GFN1-xTB (tight binding) predicts that wurtzite gallium nitride in #186 (biaxially strained by -1.5% in the (0001) plane) has a cell volume per atom of 12.7 Å³ per atom. Experimentally, unstrained GaN (P63mc) has a volume of 11.52 Å³/atom (diffraction). PBEsol gives PbFCl-type SrFCl a cell volume per atom of 19.2 Å³ per atom. Experiment gives it a volume of 19.74 Å³/atom (diffraction). PBEsol gives Pd2NiPtGe4 in Pm (+1.5% biaxial strain in the (100) plane) a cell volume per atom of 15.5 Å³ per atom. PBEsol predicts that CoTa2O6 (cobalt tantalate) in #136 ((001)-layered antiferromagnetic order) has a cell volume per atom of 11.3 Å³ per atom. As measured, CoTa2O6 (P42/mnm) has a volume of 11.43 Å³/atom (diffraction). PBEsol predicts that CdZnGa4O8 in #216 has a cell volume per atom of 11.0 Å³ per atom. PBEsol predicts that Li6PBi in #187 has a cell volume per atom of 17.8 Å³ per atom. MACE-MPA-0+D3(BJ) (machine-learned potential) gives 3R-MoSSe in R3m a cell volume per atom of 18.7 Å³ per atom. PBEsol predicts that SrTiGeO5 in P21/c has a cell volume per atom of 12.7 Å³ per atom. Experiment gives it a volume of 12.75 Å³/atom (diffraction).